Simulation summary

Ni3Cu7 (C2/m) by r2SCAN -> mean atomic volume 11.1 Å³ per atom
Ba$_2$CuMgV$_2$F$_{14}$ (C2/c) by r2SCAN+U -> mean atomic volume 13.2 Å³ per atom
C$_{14}$H$_{19}$N$_3$O$_3$ (P2$_1$) by r2SCAN+rVV10 -> mean atomic volume 9.0 Å³ per atom
NdIr$_2$B$_2$ (Fddd) by r2SCAN -> mean atomic volume 15.0 Å³ per atom
Ni$_5$B$_2$ (C2/c) by r2SCAN -> mean atomic volume 9.1 Å³ per atom
YPdAuZn (R3m) by r2SCAN -> mean atomic volume 19.3 Å³ per atom
Cu$_2$Ti$_3$W(PO$_4$)$_6$ (P1) by r2SCAN+U -> mean atomic volume 12.8 Å³ per atom
Ca$_2$LaIr$_9$ (R-3m) by r2SCAN -> mean atomic volume 17.9 Å³ per atom
C$_{12}$H$_8$Hg$_2$I$_4$N$_6$ (P-1) by r2SCAN+rVV10 -> mean atomic volume 15.3 Å³ per atom; vs expt.: volume 16.13 Å³/atom (298 K, diffraction)
YCoRh$_2$B (P4/mmm) by r2SCAN -> mean atomic volume 13.9 Å³ per atom
CaYAg$_2$Ga$_4$ (Amm2) by r2SCAN -> mean atomic volume 19.6 Å³ per atom
Na6O(AsO4)Br (F-43m) by r2SCAN -> mean atomic volume 16.7 Å³ per atom
K2CuTe2 (C2/m) by r2SCAN+rVV10 -> mean atomic volume 32.9 Å³ per atom
LaPtSnH$_2$ (P6$_3$/mmc) by r2SCAN -> mean atomic volume 16.1 Å³ per atom
RhPt$_9$Zn$_2$ (P4/mmm) by r2SCAN -> mean atomic volume 14.8 Å³ per atom
Sc$_3$HfC$_2$S$_2$ (P3m1) by r2SCAN -> mean atomic volume 15.2 Å³ per atom
Ce6BO6N3 (P21) by r2SCAN -> mean atomic volume 14.8 Å³ per atom
Cs$_2$EuV$_4$O$_{12}$ (P4/mmm) by r2SCAN -> mean atomic volume 18.0 Å³ per atom
Mn2Cu5Au5 (C2/m) by r2SCAN -> mean atomic volume 14.7 Å³ per atom
NiAu$_2$AlO$_6$ (C2/c) by r2SCAN+U -> mean atomic volume 11.0 Å³ per atom
K$_4$MgZnSn$_2$ (C2/m) by r2SCAN -> mean atomic volume 37.0 Å³ per atom
CsIO3 (Pmn21) by r2SCAN -> mean atomic volume 20.6 Å³ per atom; vs expt.: CsIO3 (R3m): volume 20.37 Å³/atom (296 K, diffraction)
PdCuGa (C2/m) by r2SCAN -> mean atomic volume 13.6 Å³ per atom
Sr$_3$Cu$_2$Al$_2$ (Pbcm) by r2SCAN -> mean atomic volume 26.3 Å³ per atom
Cs2NaPCl6 (Fm-3m) by r2SCAN+rVV10 -> mean atomic volume 27.4 Å³ per atom
Ba$_2$Pd$_6$InSi (R-3m) by r2SCAN -> mean atomic volume 22.6 Å³ per atom
SrPd$_2$S$_3$ (P4$_1$2$_1$2) by r2SCAN -> mean atomic volume 23.1 Å³ per atom
Li$_4$Ho$_3$YS$_8$ (R-3m) by r2SCAN -> mean atomic volume 20.2 Å³ per atom
HfNbNiSi$_2$ (C2/m) by r2SCAN -> mean atomic volume 14.8 Å³ per atom
LiScCl4 (P2/m) by r2SCAN+rVV10 -> mean atomic volume 22.4 Å³ per atom
Na$_4$Mn$_3$CrSe$_8$ (R-3m) by r2SCAN -> mean atomic volume 21.2 Å³ per atom
MgRuCl$_6$ (P-31m) by r2SCAN+rVV10 -> mean atomic volume 24.3 Å³ per atom